Simulation summary

hybrid DFT (HSE06) run on NdCrO4 in I41/amd, (110) surface, 5.1 Å film finished: largest spin moment on one atom = 2.833 μB
DFT (r2SCAN) run on UPAs (100) in P4/nmm, 3.8 Å slab finished: largest spin moment on one atom = 0.008 μB
optPBE-vdW run on Y2V2O7 in C2/m finished: largest spin moment on one atom = 0.946 μB
mBEEF run on Rh2O3(II)-type Fe₂O₃ finished: largest spin moment on one atom = 4.185 μB [experiment: Fe2O3 (α, R-3c): ordered moment 4.9 μB (for Fe, 4.2 K)]
HSE06+D3(BJ) run on SnV₃Se₈ in P3̄m1 finished: largest spin moment on one atom = 1.562 μB
DFT (PBEsol) run on Ba2CuTeO6 in C2/m finished: largest spin moment on one atom = 0.592 μB
PBEsol+SOC run on RhMnCl₆ in C2, freestanding sheet, 1-layer finished: largest spin moment on one atom = 3.676 μB, largest orbital moment on one atom, in size = 0.005 μB
DFT (PBEsol) run on Sn₂FeLiO₆ (001) in C2/c, 11.0 Å slab (remark: not the ground state; doubtful: the result may have an error that comes from the set-up or the analysis) finished: largest spin moment on one atom = 3.809 μB
DFT (r2SCAN) run on Na2CrF4 in P21/c, (010) surface, 9.4 Å film finished: largest spin moment on one atom = 3.259 μB
HSEsol run on PuBr₃ in Cmcm finished: largest spin moment on one atom = 4.812 μB
hybrid DFT (HSE06) run on Fe₂YbGe₂ (100) in I4/mmm, 7.7 Å slab (remark: doubtful: the result may owe much to the strain of another method's geometry) finished: largest spin moment on one atom = 2.662 μB
rVV10 run on VPt4S3Se7 in Cm, sheet, 2 layers finished: largest spin moment on one atom = 1.192 μB
vdW-DF2 run on MnTi₂Ba₃O₉ in P3̄m1, neutral Ba vacancy (V(Ba)) (site 1 of 2), calculated in a cell of 45 atoms finished: largest spin moment on one atom = 2.219 μB
PBEsol+U run on A-type Tb₂O₃ (0001), 5.8 Å slab finished: largest spin moment on one atom = 5.883 μB
hybrid DFT (HSE06) run on FeIr4Co3 in I4/mmm, neutral Fe-on-Ir antisite, 32-atom cell finished: largest spin moment on one atom = 3.535 μB
rMS-RPBEl run on NiRb₂F₅ in P4/mmm finished: largest spin moment on one atom = 0.889 μB
hybrid DFT (HSE06) run on Cs2MnF2Cl4 in I4/mmm, (100) surface, 10.3 Å film finished: largest spin moment on one atom = 2.837 μB
LDA+U run on CmO2 in Fm-3m finished: largest spin moment on one atom = 6.061 μB
hybrid DFT (HSE06) run on V₂RuBaO₈ in P3̄m1 finished: largest spin moment on one atom = 1.493 μB
HISS run on NbFe2In in Fm-3m, (110) surface, 6.4 Å film finished: largest spin moment on one atom = 3.094 μB
DFT (r2SCAN) run on Cu₂TiF₈ in P3̄m1 finished: largest spin moment on one atom = 0.829 μB
r2SCAN+D3(BJ)-ATM run on Ti₂BrI₅ in Amm2 (remark: doubtful: the cell's symmetry or starting geometry may have kept it from a lower structure) finished: largest spin moment on one atom = 0.924 μB
DFT (r2SCAN) run on FeNiNa₂F₇ in Imma (remark: not the ground state) finished: largest spin moment on one atom = 4.173 μB [experiment: ordered moment 4.93 μB (for Fe, 4.2 K, neutron powder diffraction)]
DFT (LDA) run on Ta2Ru3Si2 in R3m, neutral Si-on-Ru antisite (site 1 of 3), 28-atom cell finished: largest spin moment on one atom = 0.000 μB
HLE16 run on CuAsF5 in C2/c, sheet, 1 layer (remark: not the ground state) finished: largest spin moment on one atom = 0.621 μB
TASK run on MnFr₂Cl₄ in I4/mmm finished: largest spin moment on one atom = 4.629 μB
rVV10 run on CrTlO₂Cl₂ in Pmm2 finished: largest spin moment on one atom = 2.523 μB
r2SCAN+D3(BJ) run on Zr₃GeO₈ in I4̄2m, Re on the Ge site (Re(Ge)), 1 of 4 replaced (remark: doubtful: differences from other cells or methods may come from unequal k-meshes, smearings or other settings) finished: largest spin moment on one atom = 0.529 μB
DFT (r2SCAN) run on ErRbO₂ (112̄0) in R3̄m, 5.2 Å slab finished: largest spin moment on one atom = 2.946 μB
DFT (r2SCAN) run on ZnGeO₃ ilmenite, Fe on the Zn site (Fe(Zn)), 1 of 8 replaced finished: largest spin moment on one atom = 3.562 μB
DSH run on Sr₂RaS₃ in P3̄m1, neutral Ra vacancy (V(Ra)), calculated in a cell of 24 atoms finished: largest spin moment on one atom = 0.283 μB
GAM run on Fe2P2O7 in P21/c, (010) surface, 4.9 Å film finished: largest spin moment on one atom = 3.607 μB